Simulation summary

M-type lutetium tantalate, Sb substituting for Lu, 1 in 4; r2SCAN+D3(BJ); substitutional energy: 7.6 eV
W3GaAl3Ge2 in C2, #5; vdW-DF3-opt1; near-Fermi-level density of states (DOS, window half-width ≈ 0.4 eV): 0.357 states/eV per atom
Ti4ZnInN2 in P-6m2, #187, C_N center, 1 in 8; r²SCAN; a-axis lattice constant: 3.053 Å; c: 13.62 Å; mean dopant–neighbour distance over the 6 closest atoms: 2.096 Å; relative change in volume per atom: 0.640 %
YSc6N7 in Immm, #71; SevenNet-0+D3(BJ) (machine-learned potential); G_H: 105.6 GPa; VRH-averaged elastic modulus E: 268.9 GPa; Poisson's ratio ν_H in the Hill approximation: 0.273
Cu2AlGaO4 in Imm2, #44; r²SCAN; heat of formation: -1.9 eV atom⁻¹
(1 0 0) Tl2HgSnTe4 surface in I-42m, #121, 4.2 Å film; HSE; calculated lowest direct band-gap energy E_dir: 1.419 eV
1T-PdS2; HSE06+D3(BJ); V/N: 16 Å³/atom [experimental value: PdS2 (Pbca): volume 18.99 Å³/atom (diffraction)]
Mo2SSeTe2, V_Te^{0} center (site 2 of 2) in a sheet, 36-atom cell; r2SCAN+D3(BJ) (remark: doubtful); VBM depth below vacuum: 5.3 eV
imiterite (Ag2HgS2) in P21/c, #14, (1 0 0) surface plane, 11.6 Å film; HSE; VBM depth below vacuum: 6.2 eV
SrPt2GaAl in I-4m2, #119, Ni_Pt center, 1 in 10; r²SCAN; substitutional energy: 1.6 eV
MgPd2Ga in Fm-3m, (110) surface, 6.5 Å film; r²SCAN; γ_surf: 1.1 J m-2
WNi9Sn2 in P4/mmm, #123; r2SCAN+SOC; near-Fermi-level density of states (DOS, window half-width ≈ 0.4 eV): 0.741 states/eV per atom
WMo2Ge4Si2 in Fmm2, #42; r2SCAN+SOC; near-Fermi-level density of states (DOS, window half-width ≈ 0.2 eV): 0.112 states/eV per atom
Cs2Cu2ZrTe4 in C222, Lu substituting for Zr, 1 in 4; HSE; calculated width of the largest electronic gap close to E_F: 1.978 eV; calculated HOMO-LUMO gap: 0.000 eV
NbSn2 in I4/mmm, (100) surface, 9.1 Å film; vdW-DF2; workfunction: 4.6 eV
(1 0 0) BaAg2GaGe surface in P4/nmm, #129, 4.5 Å film; r2SCAN+SOC (remark: doubtful); near-Fermi-level density of states (DOS, window half-width ≈ 0.2 eV): 0.365 states/eV per atom
(11-20) AgCu6 surface in R-3, #148, 10.2 Å film; TM (remark: doubtful: it includes the strain energy of another functional's geometry); γ_surf: 2.0 J m-2
Mg2Cd2S3Te in R3m, #160; r²SCAN; electron effective mass: 0.21 m_e
ErRuAuSn in I-4m2, #119; GGA-PBEsol; net magnetization: 0.7 μB per atom
BiSO3F in P21/m, #11; SevenNet-0 (machine-learned potential); B_0: 43 GPa
ScRhCoIn in F-43m, neutral Sc vacancy, 32-atom cell, from the pure elements; GGA-PBEsol; energy of formation: 4.2 eV
(1 0 0) MgNi2P2 surface in I4/mmm, #139, 5.7 Å film; DFT-LDA; near-Fermi-level density of states (DOS, window half-width ≈ 0.2 eV): 0.461 states/eV per atom
(10-10) Fe2Si surface in P-62m, #189, 11.1 Å film; r²SCAN; mean nearest-neighbour (NN) spacing: 2.345 Å; slab thickness between the outermost nuclei: 9.454 Å; shortest interatomic contact: 2.264 Å
Au2Cu in I4/mmm, #139; r2SCAN+rVV10 (remark: doubtful: it includes the strain energy of another functional's geometry); heat of formation: -0.1 eV atom⁻¹
La2Zn4GaAl3 in P-4m2, #115, V_La^{0} center, 30-atom cell, from the pure elements; GGA-PBEsol; energy of formation: 4.4 eV
Mo2VSe6 in Cm; r2SCAN+rVV10; calculated band-gap energy: 0.0 eV
Ba6MgPbO2 in Fm-3m, #225; mBEEF; near-Fermi-level density of states (DOS, window half-width ≈ 0.4 eV): 0.656 states/eV per atom
MnNiS4 in C2/m; HSE; net magnetization: 0.5 μB per atom
(1 1 1) Y6In2N surface in Fm-3m, #225, 16.6 Å film; r²SCAN; workfunction: 3.6 eV
FrKCl2 in R-3m, #166; PET-MAD-S 1.6+D3(BJ) (machine-learned potential); elastic constant C44: 10.95 GPa; Poisson's ratio ν_H in the Hill approximation: 0.288; longitudinal sound speed in the polycrystalline material: 2.604 km s⁻¹; transverse wave speed c_T in a polycrystalline solid: 1.421 km s⁻¹; Debye temperature from elastic constants: 141.2 K
ordered InP0.5As0.5 in Pmc21, #26, Ga_In center (site 2 of 2), 1 in 16; r²SCAN; calculated width of the largest electronic gap close to E_F: 0.624 eV; calculated HOMO-LUMO gap: 0.624 eV
Cu2CdGeSSe3 in Cm, (010) surface, 16.0 Å film; r²SCAN; CBM depth below vacuum: 4.6 eV